DFT (PBEsol) predicts that Ga2N3Ti5 in R-3m, No. 166 has an enthalpy of formation of -1.4 eV atom⁻¹.

r2SCAN+U gives K2MnO4 in Pnma, No. 62 an enthalpy of formation of -1.7 eV atom⁻¹. In experiments on it, the formation enthalpy is -1180 kJ/mol, or -1.747 eV/atom (orthorhombic).

hybrid DFT (HSE06) predicts that SrAl2O4 in Pnma has an enthalpy of formation of -3.0 eV atom⁻¹. In experiments on SrAl2O4 (P21), the formation enthalpy is -2325 kJ/mol (298 K, Barin's thermochemical tables).

DFT (r2SCAN) predicts that Y4Ag3Ga in R-3m has an enthalpy of formation of -0.4 eV atom⁻¹.

hybrid DFT (HSE06) predicts that Cl9Cs3In2 in R-3c, No. 167 has an enthalpy of formation of -1.7 eV atom⁻¹.

r2SCAN+rVV10 gives Ba4P4Ti in P-43n, No. 218 an enthalpy of formation of -1.3 eV atom⁻¹.

DFT (r2SCAN) predicts that Ca2AgAl in Cmcm has an enthalpy of formation of -0.3 eV atom⁻¹.

DFT (r2SCAN) predicts that GaNiZn in P42/mmc, No. 131 has an enthalpy of formation of -0.3 eV atom⁻¹.